layered LiCrO2, spins ferromagnetic; DFT-r2SCAN; largest single-site spin moment (m_max): 2.865 μB; vs observed: LiCrO2 (R-3m): ordered moment = 2.68 μB (for Cr, give or take 0.13)